Computed values

trigonal Te
functional: DFT (PBE)
remark: without LO-TO splitting
highest phonon wavenumber at q = 0 (without LO–TO splitting): 129 cm⁻¹
observed: highest zone-centre phonon = 142 cm⁻¹ (Raman)

gallium telluride GaTe, 2D sheet
functional: DFT-LDA
VBM depth below vacuum: 5.53 eV

Be2C [Fm-3m], -1.5% uniaxial strain along [111]
functional: r2SCAN meta-GGA
theoretical electronic band gap: 1.50 eV

ordered In0.5Al0.5Sb0.5As0.5 [R3m], on the lattice of InGaSbAs
functional: DFT (PBE)
remark: without LO-TO splitting
highest phonon wavenumber at q = 0 (without LO–TO splitting): 291 cm⁻¹

PbSiBi2 [R3m]
functional: DFT-LDA
cell volume per atom: 27.7 Å³ per atom

Zr3GeO8 [C2/m]
functional: vdW-DF2
remark: without LO-TO splitting
highest phonon wavenumber at q = 0 (without LO–TO splitting): 727 cm⁻¹

MnGe3Se3Te [P4/mmm]
functional: MACE-MPA-0 (machine-learned potential)
remark: not the ground state
B0: 61 GPa

zinc oxide ZnO
functional: DFT (PBEsol)
lowest Γ-point phonon frequency excluding acoustic modes (imaginary reported as negative): 87.45 cm⁻¹

wurtzite CdTe, started as Cmc21
functional: WC
enthalpy of formation: -0.38 eV per atom
observed: CdTe (F-43m): formation enthalpy = -24.3 kcal/mol (298 K)

MgZnO2 [P4/mmm], +0.75% biaxial strain in the (001) plane
functional: GW (G₀W₀@PBE)
theoretical minimum vertical band gap: 4.495 eV
observed: MgZnO2 (alloy, P63mc): band gap = 4.5 eV (film)

tin nitride Sn3N4 [P31c]
functional: PET-OMAD-S (machine-learned potential)
remark: without LO-TO splitting
highest phonon wavenumber at q = 0 (without LO–TO splitting): 757 cm⁻¹

In3BAs4 [Pm], +3% uniaxial strain along [010]
functional: PET-OMat-S (machine-learned potential)
ΔE vs. the undeformed cell: 4.366 meV atom⁻¹
axial stress under uniaxial loading (tensile positive): 1.865 GPa